DFT results

trigonal AlIr$_3$Zn$_2$ (P$\bar{3}$m1, #164) | GGA-PBEsol | calculated E$_{gap}$ 0.00 eV
orthorhombic B$_2$Os (Pnma, #62) | HSE06 hybrid DFT | calculated E$_{gap}$ 0.94 eV [measured: B2Os (orthorhombic, Pmmn): band gap 0 eV (metallic, no gap)]
InAlF4 (Cc) | HSE06 hybrid DFT | calculated E$_{gap}$ 2.97 eV
monoclinic AgAlSTe (Cc, #9) | HSE06 hybrid DFT | calculated E$_{gap}$ 2.43 eV
YbB (Cmcm) | r2SCAN+D4 | calculated E$_{gap}$ 0.00 eV
VSbO4 (P21/m) | r2SCAN+rVV10 | calculated E$_{gap}$ 2.29 eV
MgAl2SiAs4 (I-42m) | G0W0 with spin-orbit coupling | calculated E$_{gap}$ 2.27 eV
rhombohedral LiSn$_3$Te$_5$Y (R3m, #160) | HSE06+D3 | calculated E$_{gap}$ 0.24 eV
barite-type CaO$_4$S (Pnma, #62) | HSE06 hybrid DFT | calculated E$_{gap}$ 8.24 eV
rhombohedral InSe$_3$Y (R3m, #160) | evGW0 | calculated E$_{gap}$ 1.97 eV
orthorhombic CsSbSn (Pnma, #62) | HSE06 hybrid DFT | calculated E$_{gap}$ 1.86 eV
orthorhombic BaBe$_2$S$_3$ (Cmcm, #63) | r2SCAN meta-GGA | calculated E$_{gap}$ 3.36 eV
Cu2WSe4 (I-42m) | HSE06 hybrid DFT | calculated E$_{gap}$ 2.03 eV
triclinic Mo$_6$O$_{20}$Zr (P$\bar{1}$, #2) | rev-vdW-DF2 | calculated E$_{gap}$ 2.00 eV
half-Heusler BiPdY | HSE06 hybrid DFT | calculated E$_{gap}$ 0.31 eV [measured: band gap 0.1 eV (4.6 K, scanning tunnelling spectroscopy)]
cubic AlLuO$_3$ (Ia$\bar{3}$, #206) | HSE06 hybrid DFT | calculated E$_{gap}$ 6.25 eV
rhombohedral BaBi$_2$Sn$_2$ (R$\bar{3}$m, #166) | r2SCAN meta-GGA | calculated E$_{gap}$ 0.00 eV
NaLi11Ag6BiSb5 (P-4m2) | r2SCAN meta-GGA | calculated E$_{gap}$ 0.38 eV
trigonal As$_4$BaCs$_4$O$_{12}$Sr$_3$ (P3, #143) | DD-r2SCANH with spin-orbit coupling | calculated E$_{gap}$ 5.75 eV
trigonal Al$_2$Co$_4$O$_9$ (P$\bar{3}$c1, #165) | r2SCAN meta-GGA | calculated E$_{gap}$ 1.62 eV
tetragonal O$_2$V (P4$_2$nm, #102) | r2SCAN meta-GGA | calculated E$_{gap}$ 0.00 eV [measured: O2V (monoclinic, P21/c): band gap 0.7 eV (low-temperature semiconducting phase)]
orthorhombic Al$_2$S$_3$ (Pna2$_1$, #33) | HSE06 hybrid DFT | calculated E$_{gap}$ 2.76 eV [measured: Al2S3 (wurtzite): band gap 4.1 eV (298 K)]
delafossite CuGaO2 (R-3m) | HSE06 hybrid DFT | calculated E$_{gap}$ 2.45 eV [measured: band gap 2.55 eV (powder, optical absorption)]
rhombohedral F$_3$N (R3m, #160) | HSE06 hybrid DFT | calculated E$_{gap}$ 9.02 eV